Computed values

ordered Sc0.5Al0.5N (space group R-3m), at 12 GPa by GGA-PBEsol → lowest zone-centre optic mode frequency (negative when imaginary) 243.7 1/cm, orientationally averaged electronic relative permittivity ε_r,∞ 8.039, polarization-averaged long-wavelength refractive index 2.835, n_e − n_o -0.022
NbMo3Se8 (space group P-6m2) by rVV10 → elastic stiffness c33 56.15 GPa, elastic stiffness c44 11.80 GPa, ν_VRH 0.261
NaTlIn2Cl4 (space group P2/m) by GGA-PBEsol → heat of formation -1.1 eV per atom
CaMgPH (space group R-3m) by HSE (remark: without LO-TO splitting) → ω_max(Γ) 1169 1/cm
BaAg2Sn2 (space group I4/mmm), +1.5% biaxial strain in the (100) plane, other dimensions held by HSE (remark: without LO-TO splitting) → ω_max(Γ) 147 1/cm
BrCl (space group Cmcm), +0.5% biaxial strain in the (100) plane by r2SCAN+D3(BJ) (remark: doubtful: it relaxed to a cell whose proportions differ from the given one's by over 8%) → energy difference ΔE with respect to the unstrained lattice 0.136 meV/atom, average in-plane normal stress (+ tensile, − compressive) 0.152 GPa
Mg2InN (space group R-3m) by r²SCAN → near-Fermi-level density of states (DOS, window half-width ≈ 0.2 eV) 0.246 states/eV per atom, ⟨v_F⟩ 5.768 10⁵ m/s, ħω_p (directional average) 5.103 eV, unscreened plasma energy in the basal plane 6.099 eV, direction-averaged resistivity scaling figure of merit (ρ_0λ) 19.44 10⁻¹⁶ Ω m², ab-plane ρ × λ 14.22 10⁻¹⁶ Ω m²
AlB2N3 (space group P3m1) by HSE → calculated direct gap E_g,dir 5.803 eV
zinc blende BeTe, -2.25% uniaxial strain along [110], other dimensions held by GFN1-xTB (tight binding) → lowest zone-centre optic mode frequency (negative when imaginary) 643.9 1/cm
LaAl3 (space group Pmmn) by HSE → heat of formation -0.5 eV per atom [experiment: LaAl3 (P63/mmc): formation enthalpy = -0.456 eV/atom (powder, direct calorimetry)]
CuAu5 (space group Cmmm) by HSE → volume 17 A^3/atom
PdCuAsO (space group P4/nmm) by GGA-PBEsol → elastic stiffness c33 105.2 GPa, elastic stiffness c44 7.39 GPa, ν_VRH 0.423, polycrystalline longitudinal sound velocity 4.217 km s⁻¹, v_t (polycrystal) 1.542 km s⁻¹, Debye temperature from elastic constants 206.0 K
SrSnS3 (space group R-3c) by GGA-PBEsol → lowest zone-centre optic mode frequency (negative when imaginary) -78.14 1/cm
Be2SnZn2Te5 (space group Imm2) by GGA-PBEsol → heat of formation -0.3 eV per atom
Zn2BC2 (space group I4/mmm) by RPA@r2SCAN (remark: doubtful: it includes the strain energy of another functional's geometry) → heat of formation 0.6 eV per atom
BaCaAsBr (space group R-3m) by LDA → harmonic average of the effective mass of holes over crystal directions 3.579 m₀
diamond-cubic Ge by r2SCAN-L → near-Fermi-level density of states (DOS, window half-width ≈ 0.2 eV) 0.007 states/eV per atom
Sr4O2I3Br (space group Cm) by HSE → calculated electronic band gap 4.4 eV
B5N2PAs2 (space group Cm) by GGA-PBEsol → calculated direct gap E_g,dir 0.902 eV
Ba2AuN (space group R-3m) by r²SCAN → calculated electronic band gap 0.8 eV
La3Zn2Sn (space group P4/mmm) by SevenNet-l3i5 (machine-learned potential) → lowest zone-centre optic mode frequency (negative when imaginary) 44.07 1/cm
CaPtMnSi2 (space group I-4m2) by r²SCAN → near-Fermi-level density of states (DOS, window half-width ≈ 0.2 eV) 0.398 states/eV per atom, spin polarization ratio near the Fermi energy 28.99 %, maximum local spin moment 3.572 μ_B
ZrHf2Mo (space group P4/mmm), on the lattice of ZrTi2Mo by r²SCAN → near-Fermi-level density of states (DOS, window half-width ≈ 0.2 eV) 1.263 states/eV per atom, ⟨v_F⟩ 4.246 10⁵ m/s, ħω_p (directional average) 6.560 eV, unscreened plasma energy in the basal plane 7.093 eV, intraband plasma frequency ω_p (E ∥ c) 5.336 eV, direction-averaged resistivity scaling figure of merit (ρ_0λ) 5.799 10⁻¹⁶ Ω m²
Na3Ba2CaP2Sb (space group Amm2) by r2SCAN+D4 → lowest zone-centre optic mode frequency (negative when imaginary) 62.57 1/cm, orientationally averaged electronic relative permittivity ε_r,∞ 7.705, polarization-averaged long-wavelength refractive index 2.776